Calculated properties

Within PBE+U, cobalt bismuth titanium oxide (CoBi₂TiO₆) (C2/c) is found to have a net magnetization of 0.0 μ_B/atom.

Experimentally, unstrained CoPd (alloy, Fm-3m) has a saturation moment per atom of 1.165 μB (magnetic induction). intermetallic CoPd (Cmmm) (under uniaxial strain of +2% in the [001] direction) was studied in PBE, where its net magnetization equals 1.1 μ_B/atom.

Within PBE, Sc₂MnS₄Cl₂ (I4/mmm) is found to have a net magnetization of 0.3 μ_B/atom.

strontium nickel aluminum oxide (Sr₂NiAl₃O₈) (P2₁) was studied in PBE+U, where its net magnetization equals 0.2 μ_B/atom.